Computed values

| crystal | space group | case | functional | remark | IP [eV] | measured |
|---|---|---|---|---|---|---|
| Al<sub>2</sub>NP | P-4m2, no. 115 | (100) face, 16.0 Å thick layer | PBE | - | 4.85 | - |
| MgCdS2 | P3m1 | (11-20) surface, 4.1 Å film | r2SCAN | - | 6.71 | - |
| ZnSiN<sub>2</sub> | P3m1, no. 156 | (11-20) face, 9.2 Å thick layer | PBE | - | 5.14 | - |
| P<sub>2</sub>Se<sub>3</sub> | P2<sub>1</sub>/c, no. 14 | freestanding sheet, 1-layer | r2SCAN+D3(BJ) | - | 5.69 | - |
| stishovite (SiO<sub>2</sub>) | - | (110) face, 8.9 Å thick layer | PBE+D3(BJ) | - | 7.86 | SiO2 (amorphous): ionisation energy 9.4 eV |
| beta-GaS | - | freestanding sheet, N = 3 layers | LDA | - | 5.85 | GaS (P63/mmc): ionisation energy 6.5 eV (ultraviolet photoemission in ultrahigh vacuum) |
| Zn<sub>2</sub>SO | P4/mmm, no. 123 | (110) face, 9.5 Å thick layer | PBE | - | 5.39 | - |
| GeSSe | - | freestanding sheet | PBE | doubtful | 5.67 | - |
| zincite (ZnO) | - | (10-10) face, 5.7 Å thick layer | HSE06@PBE | - | 7.40 | ionisation energy 7.82 eV ((10-10) face) |
| mercury zinc sulfide HgZnS<sub>2</sub> | R3m, no. 160 | (11-20) face, 7.9 Å thick layer | HSE06@PBE | - | 6.55 | - |
| cadmium zinc selenide Cd<sub>2</sub>ZnSe<sub>3</sub> | I-4m2, no. 119 | (100) face, 6.4 Å thick layer | PBE | - | 5.60 | - |
| 3R-GaSe | - | freestanding sheet, 1-layer | vdW-DF | - | 5.94 | GaSe (phase not stated): ionisation energy 5.4 eV |